First-principles data

Within r2SCAN meta-GGA, Sr3Nb2O7 (space group Cmcm) is found to have a Wulff-averaged surface energy of 1.06 J m⁻², a surface area fraction of the dominant form on the equilibrium crystal shape of 33 %, an equilibrium crystal shape (ECS) flatness of 1.194, an elongation of the Wulff shape of 1.05, a sphericity of the Wulff shape of 0.91 and a formation energy at a particle size of 5 nm of -2.949 eV per atom.
Within r2SCAN meta-GGA, Rb3NaW2O8 (space group P-3m1) is found to have a crystallographic density D_x of 4.98 g cm⁻³, a decomposition energy (negative if stable) of 1 meV per atom and an E_coh per atom of 5.36 eV per atom.
Within the study of adsorption in HSE06 (starting from r²SCAN's structures), the (102) surface of Mg3ZnTe4 (space group I-42m) (slab: large) is found to have an adsorption energy E_ads of CO calculated with the HSE06 hybrid functional of -0.37 eV.
Within rev-vdW-DF2, Si24PoSe47 (space group P1) is found to have a formation energy from the elements of -0.36 eV per atom.
The (20-21) surface of TcRu3 (space group P63/mmc) was studied in r2SCAN meta-GGA, where its work function equals 4.88 eV.
Within r2SCAN meta-GGA, ScSn2 (space group I4_1/amd) is found to have a bulk modulus B of 69 GPa.
tristrontium aluminate (Sr3Al2O6) (space group I4/mmm) was studied in r²SCAN+rVV10, where its volume per atom equals 12.8 Å3/atom.
Within r2SCAN meta-GGA, wurtzite ZnSe (space group P63mc) is found to have a volume per atom of 22.8 Å3/atom. In experiments on it, the volume is 22.39 Å³/atom (diffraction).
La2Ni2O5 (space group C2/c) was studied in HSE06 hybrid DFT, where its formation energy from the elements equals -2.53 eV per atom.
the (100) TmNiSn surface (space group Pnma) (NSP calculation) was studied in r²SCAN+rVV10, where its surface formation energy equals 1.66 J m⁻².
Co5B16 (space group Pmma) was studied in r2SCAN meta-GGA, where its shear modulus equals 187 GPa and its Young's modulus equals 457 GPa.
lead(II) tellurate (PbTeO4) (space group Pbcn) was studied in the study of doping limits (r²SCAN, against HSE06's band edges), where its p-type dopability limit above the valence band edge equals 0.71 eV.
Ca4Zr3IrV8O32 (space group C2) was studied in r2SCAN meta-GGA, where its formation energy from the elements equals -2.82 eV per atom.
Y2GaS (space group I41/amd) was studied in r²SCAN+rVV10, where its bulk modulus B equals 77 GPa.
the (110) Mg2SnSiAs4 surface (space group I-4) was studied in r²SCAN+rVV10, where its surface formation energy equals 0.81 J m⁻².
YFe4Si2 (space group Pnnm) was studied in r2SCAN meta-GGA (remark: the magnetic order is undecided), where its magnetic moment equals 1.31 μ_B/atom.